{"compound": "C₂SiSnTi₄", "space_group": "#187", "system": "uniaxial strain ε = +1% along [112̄0]", "method": "HSE06", "volume [Å³ per atom]": 13.7}
{"compound": "zircon-type bismuth vanadate", "system": "(001) in-plane biaxial strain of +2.4%", "method": "r2SCAN", "volume [Å³ per atom]": 14.9, "observed": "unstrained BiVO4 (I41/amd): volume 14.63 Å³/atom (diffraction)"}
{"compound": "Cu₂In₂Sn₃", "space_group": "#139", "method": "r2SCAN", "volume [Å³ per atom]": 21.7}
{"compound": "Pb₄Se₂SnTe₃", "space_group": "#160", "system": "at p = 1 GPa", "method": "MACE-MPA-0 (machine-learned potential)", "volume [Å³ per atom]": 32.0}
{"compound": "As₂La₂O₂TiZn", "space_group": "#115", "system": "uniaxial strain ε = +1.5% along [100]", "method": "PET-MAD-S 1.6 (machine-learned potential)", "volume [Å³ per atom]": 19.2}
{"compound": "AgAsCaS₄", "space_group": "#82", "system": "I4̄ atomic arrangement with 78% mixed pairs", "method": "r2SCAN", "volume [Å³ per atom]": 26.4}
{"compound": "BiSc₄Se₃", "space_group": "#47", "method": "PBEsol", "volume [Å³ per atom]": 21.3}
{"compound": "PdTa₆V₂", "space_group": "#71", "system": "uniaxial strain ε = +0.5% along [010]", "method": "r2SCAN", "volume [Å³ per atom]": 16.7}
{"compound": "Fe₄NiPt₄", "space_group": "#139", "system": "at p = 16 GPa", "method": "PET-OMat-S (machine-learned potential)", "volume [Å³ per atom]": 12.2}
{"compound": "B20 cobalt monosilicide", "system": "uniaxial strain ε = +2% along [111]", "method": "OFR2", "volume [Å³ per atom]": 10.6}
{"compound": "Cr7Ge", "space_group": "Pm-3", "method": "PBEsol", "volume [Å³ per atom]": 11.5}
{"compound": "BiCd₂Cs₂Sb", "space_group": "#99", "method": "LDA", "volume [Å³ per atom]": 34.4}
{"compound": "Au₃Cu", "space_group": "#59", "method": "HSE06", "volume [Å³ per atom]": 16.4, "observed": "Au3Cu (Pm-3m): volume 15.76 Å³/atom (diffraction)"}
{"compound": "AlHf₂O₆Rb", "space_group": "#123", "method": "MACE-MPA-0 (machine-learned potential)", "volume [Å³ per atom]": 14.6}
{"compound": "Ba₂O₆PrRu", "space_group": "#123", "system": "P4/mmm atomic arrangement with 67% mixed pairs", "method": "PBEsol", "volume [Å³ per atom]": 14.5}
{"compound": "Cu₄IrTa", "space_group": "#216", "method": "HSE06", "volume [Å³ per atom]": 12.7}
{"compound": "β-CoGa", "method": "PBEsol", "volume [Å³ per atom]": 11.4, "observed": "volume 11.92 Å³/atom (diffraction)"}
{"compound": "CuGa₄Ir₃La₂", "space_group": "#115", "method": "PBEsol", "volume [Å³ per atom]": 18.4}
{"compound": "Au₃CsNa₂Sb₂", "space_group": "#166", "method": "HSE06", "volume [Å³ per atom]": 29.1}
{"compound": "Ti2Cu3", "space_group": "I4/mmm", "method": "EAM (force field)", "volume [Å³ per atom]": 14.2, "observed": "volume 13.77 Å³/atom (diffraction)"}
{"compound": "FeMn₅", "space_group": "#65", "method": "PBEsol", "remark": "doubtful: two programs disagree under PBEsol", "volume [Å³ per atom]": 10.6}
{"compound": "Ti2W3Ni", "space_group": "C2", "system": "at 8 GPa", "method": "MACE-MPA-0 (machine-learned potential)", "remark": "doubtful", "volume [Å³ per atom]": 15.0}
{"compound": "Al₃AsB₄N₆", "space_group": "#160", "method": "r2SCAN", "volume [Å³ per atom]": 9.0}
{"compound": "Au₂F₁₂Mg", "space_group": "#115", "method": "SevenNet-l3i5+D3(BJ) (machine-learned potential)", "remark": "doubtful: it relaxed to a cell whose proportions differ from the given one's by over 8%", "volume [Å³ per atom]": 16.9}